Computed values

## CrPd3Co2O6 in C2/m, -1.5% isotropic strain within the (001) plane
DFT (PBEsol) results
calculated band gap: 0.0 eV

## WSSe in P-3m1, +0.75% uniaxial strain along [11-20]
B3LYP results
calculated band gap: 1.7 eV
experiment: WSSe (P3m1): optical gap = 1.89 eV (film, 1 layer, 4 K, reflectance contrast and photoluminescence)

## HfMoCN in P3m1
vdW-DF2 results
calculated band gap: 0.0 eV

## In2Ga2SSe3 in P3m1, +4.5% biaxial strain in the (0001) plane
HSE06@PBE results
remark: doubtful: the step to a band edge, which was taken from another method's bands, may not hold here
calculated band gap: 0.0 eV

## bismuth trisulfide, 2D form, ε = +6% along the shortest lattice translation, zero transverse strain
DFT (PBE) results
calculated band gap: 0.7 eV

## titanium(IV) carbide in P63mc, using the SnC cell parameters
HSE06+SOC results
calculated band gap: 1.7 eV

## BaPbHfZrO6 in Pmmm, -2% uniaxial strain parallel to [010]
HSE06@PBE results
calculated band gap: 4.6 eV

## In3GaTe4, sheet, +4.5% biaxial strain in its plane
TPSS results
calculated band gap: 0.7 eV